Calculations on cubic LuMg2Yb (space group Fm-3m) with r2SCAN yield a volume of 27.1 A^3/atom. With r2SCAN, we obtain for cubic AlCu4V (space group F-43m) a ΔHf of -0.02 eV per atom. With DD-r2SCANH with spin-orbit coupling, we obtain for orthorhombic GeP4Sr2 (space group Fdd2) a calculated bandgap energy of 0.29 eV. Experiment gives Cd2Sr (Imma) a volume of 28.46 Å³/atom (diffraction). Calculations on cubic Cd2Sr (space group Fd-3m) with r2SCAN yield a volume of 27.7 A^3/atom. With r2SCAN, we obtain for hexagonal B6TaWZr (space group P63/mmc) a density of 10.32 g cm⁻³, an energy above the convex hull of competing phases of 129 meV/atom, an atomization energy per atom of 7.13 eV per atom and an electronic density of states at the Fermi level N(EF) of 0.35 per eV per atom. With r2SCAN, we obtain for tetragonal Al3AuCe (space group I4mm) a ΔHf of -0.68 eV per atom. Calculations on W4MnB3 (space group I4/mcm) with r2SCAN yield a volume of 11.2 A^3/atom. Calculations on tetragonal BaK2MnS4 (space group I-42m) with PBE yield a largest atomic magnetic moment of 2.48 Bohr magnetons, a magnetisation μ0M of 0.00 T and a min(E_non-FM) − EFM of -4 meV per magnetic atom. Calculations on monoclinic promethium oxide (gap: HSE06, wavelength: 589, thickness: 500) with an independent-particle absorption spectrum (PBE, shifted to HSE06's gap) (remark: 4f levels left out) yield a calculated absorption onset relative to the band gap of 0.29 eV, a spread of the absorption onset energy E_onset between polarisations of 0.18 eV, an α(589 nm) of 0.00 per μm, a theoretical maximum solar cell efficiency for a film 500 nm thick of 0.0 %, a n(589 nm) of 2.09 and a birefringence (λ = 589 nm) of 0.046. With HSE06 with 15% exact exchange, we obtain for orthorhombic BaBiSnTe5Tl (space group Cmc21) (share: 15) a band gap calculated using HSE06 with 15% Hartree–Fock exchange of 0.14 eV. With r2SCAN, we obtain for tetragonal Mg4O5V (space group I4/m) a ΔHf of -2.81 eV per atom. With r2SCAN+rVV10, we obtain for NiCoFe2Se8 (space group P21/c) a transport spin polarisation Pt (negative for minority spin) of 0.0 %. With r2SCAN+U, we obtain for Ca2FeMoO6 (space group P21/c) a ΔHf of -2.55 eV per atom. With r2SCAN, we obtain for rhombohedral BrCr2CuSe3 (space group R-3m) a density of 5.48 g cm⁻³, an energy above the convex hull of competing phases of 41 meV/atom, an atomization energy per atom of 3.55 eV per atom and an electronic density of states at the Fermi level N(EF) of 0.03 per eV per atom. Calculations on tetragonal Au2CuO4 (space group P4/m) with r2SCAN yield a volume of 14.9 A^3/atom. With HSE06, we obtain for tetragonal SrTa2O6 (strontium metatantalate) (space group P4/mmm) a net spin moment of 0.00 μB per atom. In experiments on RbCdBr3 (Pnma), the density is 4.68 g/cm³ (NH4CdCl3 type). Calculations on orthorhombic RbCdBr3 (rubidium cadmium bromide) (space group Pnma) with r2SCAN+rVV10 yield a density of 4.73 g cm⁻³ and an atomization energy per atom of 2.78 eV per atom. With r2SCAN, we obtain for monoclinic Cl3Nb2S (space group C2/m) a net spin moment of 0.00 μB per atom. Experiment gives Na2CrO4 (Cmcm) a formation enthalpy of -1334 kJ/mol, or -1.975 eV/atom (298 K). With r2SCAN, we obtain for tetragonal Na2CrO4 (sodium chromate) (space group I-42d) a ΔHf of -2.04 eV per atom. Experiment gives AuCd (Pm-3m) a volume of 18.30 Å³/atom (diffraction). With r2SCAN, we obtain for orthorhombic AuCd (space group P2221) a volume of 19.8 A^3/atom. With G0W0@r2SCAN, we obtain for monoclinic B2Na3Nb3O12 (space group Cc) (gap: G0W0, wavelength: 589, thickness: 500) a calculated G0W0 band gap to which the spectrum is shifted of 5.14 eV. With r2SCAN, we obtain for tetragonal AuLi5O4 (space group I-4) a volume of 9.6 A^3/atom. Calculations on trigonal BiGdO3 (space group P3m1) with r2SCAN yield a net spin moment of 0.00 μB per atom. In the lab, CaIrO3 (Cmcm) shows a saturation moment per atom of 0.008 μB (polycrystal, 5 K, SQUID magnetometry). With r2SCAN+rVV10, we obtain for CaIrO3 (space group Pnma) a largest atomic magnetic moment of 0.46 Bohr magnetons, a magnetisation μ0M of 0.20 T, a Fermi-level spin polarization magnitude of 80 % and a min(E_non-FM) − EFM of 6 meV per magnetic atom.